First-principles data

[DFT-HSE06] LuScNb2O8 [Cm], in the LuAlNb2O8 lattice: calculated lowest direct bandgap = 5.427 eV
[DFT-r2SCAN] wurtzite aluminum antimonide, ε_biax = -0.75% in the (0001) plane: calculated bandgap energy = 1.37 eV [observed: unstrained AlSb (F-43m): band gap 1.68 eV (27 K)]
[MS2] CaCuGaAl2 [I4mm]: near-Fermi-level density of states (DOS, window half-width ≈ 0.2 eV) = 0.341 states/eV per atom
[SCAN] Rb2AlH5 [P4/mmm]: heat of formation = -0.33 eV/atom